DFT results

| compound | symmetry | system | functional | remark | result | experiment |
|---|---|---|---|---|---|---|
| Ti4Ag3Au5 | I4mm | I4mm order with 40% unlike pairs | r²SCAN | - | cell volume per atom 17.3 Å3/atom | - |
| chalcopyrite copper aluminium disulphide | I4̄2d | +4.5% shear strain between [100] and [001] | r²SCAN | doubtful: the result may have an error that comes from the set-up or the analysis | electron band mass 0.30 mₑ | unstrained CuAlS2 (I-42d): electron mass = 0.12 m_e (single crystal, exciton reflectivity analysis) |
| orpiment (arsenious sulfide) | - | +2% biaxial strain in the (010) plane | r²SCAN+D3(BJ) | - | cell volume per atom 24.2 Å3/atom | unstrained As2S3 (P21/c): volume = 23.14 Å³/atom (diffraction) |
| ordered SrMgSi₀.₅Sn₀.₅ | P2₁/m | - | PET-OMAD-S (machine-learned potential) | - | bulk modulus B 38 GPa | - |